Simulation summary

Task: estimate the r²SCAN+rVV10 result for cubic Na3SbTe4 [P-43m].
Answer: mass per unit volume 2.72 g/cm^3 and crystal binding energy relative to isolated atoms 2.54 eV atom⁻¹

Q: What does DFT (r2SCAN) give for orthorhombic Y3Pt2Ge5 [Cmcm]?
A: The mass per unit volume is 8.33 g/cm^3, the decomposition energy ΔEd (compound minus competing phases) is 47 meV/atom, the crystal binding energy relative to isolated atoms is 5.22 eV atom⁻¹ and the DOS at the Fermi level is 0.27 per eV per atom.

Q: What does hybrid DFT (HSE06) give for rhombohedral InCl (indium monochloride) [R3m]?
A: The computed smallest direct gap is 2.23 eV.

Task: estimate the DD-r²SCANH result for trigonal MgSiF6 (magnesium fluosilicate) [P312].
Answer: computed bandgap energy 14.7 eV

In the lab, Ba2V3O9 (P21) shows a volume of 14.70 Å³/atom (diffraction).
Task: estimate the r²SCAN+rVV10 result for monoclinic Ba2V3O9 [P21].
Answer: mean atomic volume 15 Å³ per atom

Q: What does r²SCAN+rVV10 give for hexagonal LiCaBi [P63mc]?
A: The mean atomic volume is 26 Å³ per atom.

Task: estimate the DFT (r2SCAN) result for cubic Na2MnAlH6 [Fm-3m] (non-spin-polarized).
Answer: mean atomic volume 8 Å³ per atom

Task: estimate the r²SCAN+rVV10 result for rhombohedral PaCI [R-3m].
Answer: heat of formation -0.9 eV atom⁻¹